Computed values

Crystal, Space group, System, Method, Remark, Result, experiment
cesium mercury scandium telluride (CsHgScTe3), Cmcm, -, r2SCAN+rVV10, -, E_f -1.05 eV atom⁻¹, -
lithium palladium antimonide (Li2PdSb), Fm-3m, (111) facet, r2SCAN+rVV10, -, vacuum work function 3.89 eV, -
intermetallic Li2Ag5Cd, Pbam, -, r2SCAN meta-GGA, -, modulus of rigidity (G) 26 GPa; E 70 GPa, -
La2MgPd2, P4/mbm, -, r2SCAN meta-GGA, -, E_f -0.74 eV atom⁻¹, -
BaSr2MgSi2O8, P-3m1, -, HSE06 hybrid DFT, -, calculated electronic band gap 6.75 eV, -
NbO(PO4), P4/nmm, -, HSE06 hybrid DFT, -, volume 12.2 A^3/atom, NbO(PO4) (P4/n): volume 11.97 Å³/atom (diffraction)
Ga4SnSb2Te, I-4, -, G0W0 from r2SCAN (with r2SCAN's spin-orbit coupling added), -, minimum vertical band gap from one-shot GW with spin-orbit coupling 0.44 eV; calculated minimum direct gap minus fundamental gap from G0W0 with spin-orbit coupling 0.00 eV, -
NaSr7Ag8(AsO4)8, Cm, -, HSE06 hybrid DFT, the magnetic order is undecided, net magnetization 0.02 μB/atom, -